Calculated properties

We ran LDA on ZrSn2 (P6422, hexagonal) and found that its D(E) averaged from about 0.2 eV below to about 0.2 eV above E_F is 0.442 states/eV per atom.
We ran PBEsol on Pt7Ni3 (C2/m) (spins ferromagnetic) and found that its cell volume per atom is 14 Å³/atom.
When ReNiSn (P-43m) is calculated with PBEsol, the D(E) averaged from about 0.4 eV below to about 0.4 eV above E_F is 1.021 states/eV per atom, the electron spin polarization in an energy window around E_F is 0.74 % and the maximum atom-resolved spin moment is 0.191 μB.
When ZnAlGaSe2Te2 (C2, monoclinic) is calculated with PBEsol, the transverse wave speed c_T in a polycrystalline solid is 2.098 km/s and the Debye temperature (elastic) is 231.8 K.
When MgHgS2 (Pmc21, orthorhombic) is calculated with AM05, the cell volume per atom is 24 Å³/atom.
When Li2SnTe3 (Imm2, orthorhombic) is calculated with LDA, the cell volume per atom is 30 Å³/atom.
We ran PET-OMat-S (machine-learned potential) on HfNb2In (P4/mmm, tetragonal) (remark: doubtful: the cell is unstable against strain in DFT) and found that its stiffness matrix element C11 is 141.9 GPa, its stiffness matrix element C12 is 167.1 GPa, its stiffness matrix element C13 is 102.2 GPa, its stiffness matrix element C33 is 173.0 GPa and its stiffness matrix element C44 is 54.57 GPa.
We ran LDA on AgZnNbO4 (I-4, tetragonal) (+1.5% isotropic strain within the (001) plane) and found that its conduction-band effective mass is 0.63 m_e.
When AuAgO2 (R-3m, rhombohedral) is calculated with mBEEF, the D(E) averaged from about 0.2 eV below to about 0.2 eV above E_F is 0.423 states/eV per atom and the mean Fermi speed is 3.315 10⁵ m/s.
We ran PBEsol+SOC on Al7PSb6 (I-4m2, tetragonal) (remark: doubtful: it includes the strain energy of another functional's geometry) and found that its formation energy from the elements is -0.1 eV atom⁻¹.
When Sr6IrO (P-31m, trigonal) (uniaxial [0001] strain of +1.6%, laterally clamped) is calculated with HSE06, the D(E) averaged from about 0.2 eV below to about 0.2 eV above E_F is 0.570 states/eV per atom, the energy difference ΔE with respect to the unstrained lattice is 2.049 meV per atom and the uniaxial stress σ (positive in tension) is 0.959 GPa.
When LaTiO3 (Pm-3m) at ambient pressure is measured, the volume is 12.05 Å³/atom (diffraction). When cubic LaTiO3 (Pm-3m) (at 16 GPa) is calculated with r2SCAN, the cell volume per atom is 11 Å³/atom.
We ran MACE-MPA-0 (machine-learned potential) on In3AlO (Pm-3m, cubic) and found that its bulk modulus is 32 GPa.
Experimentally, SrTa2O6 (orthorhombic, Pnma) has a band gap of 4.4 eV. We ran r2SCANh on SrTa2O6 (P4/mmm, tetragonal) and found that its calculated energy gap is 3.4 eV.
We ran PBEsol on La2NiPdZn (Imm2) and found that its D(E) averaged from about 0.2 eV below to about 0.2 eV above E_F is 0.791 states/eV per atom.
We ran PBEsol on TaRuCoAl (Pmmm, orthorhombic) (lattice parameters set to TaRuCoCu values) and found that its D(E) averaged from about 0.2 eV below to about 0.2 eV above E_F is 0.572 states/eV per atom, its mean Fermi speed is 3.885 10⁵ m/s and its maximum atom-resolved spin moment is 0.000 μB.